{"formula": "LaPO4", "sg": "P21/c", "measured": "volume = 12.74 Å³/atom (diffraction)", "xc": "DFT-r2SCAN", "volume per atom [Å³/atom]": 13}
{"formula": "VNiRuPt", "sg": "Pmmm", "xc": "DFT-r2SCAN", "DOS(E_F) [per eV per atom]": 0.61}